First-principles data

Task: estimate the r2SCAN+rVV10 result for La4Se2Br3 [P-3m1].
Answer: ρ_calc 5.80 g/cm³, energy relative to competing phases 22 meV per atom, cohesive energy per atom 5.00 eV/atom and Fermi-level density of states 0.54 per eV per atom

Q: What does HSE06 give for chalcopyrite CdGeAs2 [I-42d]?
A: The calculated smallest direct gap is 0.52 eV.
Experimentally, CdGeAs2 (I-42d) has a band gap of 0.53 eV.

Task: estimate the the RPA on the volume (on r2SCAN's orbitals) result for monoclinic HfSe2S [P2_1/m].
Answer: RPA equilibrium volume 22.21 Å3/atom

Q: What does r2SCAN+rVV10 give for the stannite ZnCu2SiTe4 (101) surface?
A: The surface energy σ is 0.56 J/m^2.

Q: What does r2SCAN+DMFT at 600 K with a fixed double counting, paramagnetic give for ZnV2C MAX phase?
A: The DMFT gap in the paramagnetic phase is 0.0 eV, the DMFT quasiparticle mass enhancement m*/m_b is 1.21, the DMFT electronic specific heat coefficient per formula unit is 4.5 mJ/(mol K²), the largest unscreened (instantaneous) local moment along one axis within DMFT is 1.79 μ_B and the largest persistent on-site moment along one axis in the paramagnetic DMFT solution is 0.10 μ_B.

Q: What does r2SCAN give for L12 AuCu3 [Pm-3m]?
A: The B_0 is 161 GPa.
Experimentally, AuCu3 (Pm-3m) has a bulk modulus of 152 GPa.

Task: estimate the r2SCAN result for tetragonal Sc3K5F14 [P4/mnc].
Answer: ρ_calc 2.75 g/cm³, energy relative to competing phases 4 meV per atom and cohesive energy per atom 5.05 eV/atom

Task: estimate the r2SCAN+U result for monoclinic Mn3Mg2O8 [C2/m].
Answer: calculated smallest direct gap 2.62 eV

Task: estimate the r2SCAN result for La3BiO6 [R-3] (remark: the crystal is unstable).
Answer: O2 release energy 3.90 eV per molecule

Task: estimate the r2SCAN+rVV10 result for the (11-20) surface of Na3LiS4 [P-6m2].
Answer: surface energy σ 0.49 J/m^2

Task: estimate the r2SCAN result for CrMnSb2 [P-3m1].
Answer: ρ_calc 6.71 g/cm³, energy relative to competing phases 5 meV per atom, cohesive energy per atom 3.14 eV/atom and Fermi-level density of states 0.36 per eV per atom

Q: What does r2SCAN+rVV10 give for the (100) surface of crystalline pyrazine (C4H4N2)?
A: The surface energy σ is 0.16 J/m^2.

Q: What does r2SCAN+rVV10 give for the orthorhombic TiBa2S4 (001) surface [Pnma]?
A: The IP is 4.85 eV.

Task: estimate the r2SCAN result for the trigonal CrBiTeO6 (10-12) surface [P-31c].
Answer: surface energy σ 0.94 J/m^2

Task: estimate the r2SCAN result for hexagonal SrRbBO3 [P6_3/mmc].
Answer: B_0 76 GPa

Task: estimate the LDA result for monoclinic Al2Ca4Si2O11 [C2] (compare: mixture).
Answer: LDA equilibrium volume 10.37 Å3/atom and energy of formation ΔE_f (DFT-LDA) -3.407 eV/atom

Task: estimate the r2SCAN+U+rVV10 result for monoclinic V3BaO8 [P2_1/m].
Answer: maximum local magnetic moment 0.68 μ_B, saturation magnetisation μ_0M_s 0.00 T and energy by which FM order is favored over the best competing order -2 meV per magnetic atom

Q: What does PBEsol+DMFT at 300 K with a fixed double counting give for hexagonal RuMn3Ta2 [P6_3/mmc] (double counting: fixed, bands: pbesol, kelvin: 300)?
A: The magnetic-ion share of the DMFT DOS at the gap edge where that share is smaller (0 if gapless or if a wide band sets the gap) is 0.00 %.

Task: estimate the r2SCAN result for tetragonal FeLiP [P4/nmm].
Answer: formation energy -0.60 eV/atom

Q: What does r2SCAN give for the hexagonal GaNi3Ta2 (20-21) surface [P6_3/mmc]?
A: The surface energy σ is 2.52 J/m^2.

Q: What does r2SCAN give for the orthorhombic Sc4SiS2 (131) surface [Cmcm]?
A: The surface energy σ is 1.09 J/m^2.

Q: What does PBEsol give for orthorhombic Pd4Ca3P4 [Pmmm]?
A: The electron-phonon-coupling-weighted log-average phonon energy is 18.4 meV, the London penetration depth λ_L in the clean limit is 72 nm, the superconducting coherence length in the clean limit is 2233 nm and the λ_ep⟨(ħω)²⟩ is 200 meV².

Task: estimate the r2SCAN+rVV10 result for the (100) surface of Li3BO3 [P21/c].
Answer: IP 5.21 eV

Q: What does r2SCAN give for Ca3Ge [Pm-3m]?
A: The volume per atom is 28.4 Å3/atom.